DFT results

GdPtSn (Pnma) | r²SCAN | calculated band gap E_g: 0.00 eV
Li2ZnTiO4 (I-42m) | HSE | calculated band gap E_g: 5.55 eV
MgZnTe₂ (Pna2₁, orthorhombic) | HSE | calculated band gap E_g: 2.84 eV
RbInTeSe (Imm2) | HSE | calculated band gap E_g: 0.94 eV
Ca₂AsCl (R-3m, rhombohedral) | HSEsol | calculated band gap E_g: 2.03 eV
Cs₂ThCl₆ (P-3m1, trigonal) | HSE | calculated band gap E_g: 6.34 eV
PbBiO₄ (P312, trigonal) | r²SCAN | calculated band gap E_g: 0.00 eV
Tl2MnSnSe4 (I-42m) | r²SCAN+rVV10 | calculated band gap E_g: 0.85 eV
Fe₅Ga₃O₁₂ (P1, triclinic) | GGA-PBE | calculated band gap E_g: 0.58 eV
Tl₃TaSe₄ (I-43m, cubic) | HSEsol | calculated band gap E_g: 2.70 eV
CsTl₂F₃ (P-3m1, trigonal) | r²SCAN | calculated band gap E_g: 3.30 eV
RbInSn (P4/nmm, tetragonal) | r²SCAN | calculated band gap E_g: 0.00 eV
Ba₂CdP₂ (Cmc2₁, orthorhombic) | DD-RSH-CAM with spin-orbit coupling | calculated band gap E_g: 1.49 eV
MgPtTe₂Br₂ (P3m1, trigonal) | r²SCAN+rVV10 | calculated band gap E_g: 0.67 eV
SrBeGe₂S₆ (P1, triclinic) | HSE | calculated band gap E_g: 3.53 eV
rhombohedral LaFeO₃ | r²SCAN+rVV10 | calculated band gap E_g: 1.71 eV
YAgPb (P-62m, hexagonal) | HSE | calculated band gap E_g: 0.00 eV
MgIn2S4 (R-3m) | HSE | calculated band gap E_g: 2.03 eV
Pd3Ga (P63/mmc) | GGA-PBE | calculated band gap E_g: 0.00 eV
Hg₂O (Pccn, orthorhombic) | HSE | calculated band gap E_g: 1.46 eV
KC₄N₃ (R3m, rhombohedral) | HSE | calculated band gap E_g: 3.03 eV
LiGaBr₄ (P2₁/c, monoclinic) | HSE06+D3 | calculated band gap E_g: 4.73 eV
Si₂O₃(SO₄) (P4₁2₁2, tetragonal) | DD-RSH-CAM | calculated band gap E_g: 11.15 eV
Ca₂Sn (P6₃/mmc, hexagonal) | r²SCAN | calculated band gap E_g: 0.00 eV; vs measured: Ca2Sn (Pnma): band gap = 0.9 eV (298 K)
RbBiTe2 (R-3m) | r²SCAN | calculated band gap E_g: 1.36 eV
Eu₂ZnH₄Cl₂ (P3, trigonal) | r²SCAN | calculated band gap E_g: 0.79 eV
YCrFeGe₂ (I-4m2, tetragonal) | r²SCAN | calculated band gap E_g: 0.00 eV
MgCo₂NiC (P4/mmm, tetragonal) | r²SCAN | calculated band gap E_g: 0.00 eV
Sc₂GeF₈ (P4/nmm, tetragonal) | HSE | calculated band gap E_g: 6.03 eV
CsBF₄ (I4₁/amd, tetragonal) | HSE | calculated band gap E_g: 10.38 eV
Cs₃PtO₃I (P6₃/m, hexagonal) | HSE | calculated band gap E_g: 2.95 eV
K2NiF4-type Ba₂PbO₄ | HSE | calculated band gap E_g: 2.47 eV; vs measured: optical gap = 1.45 eV (from a Tauc plot, at an unstated temperature, by diffuse reflectance, on a powder)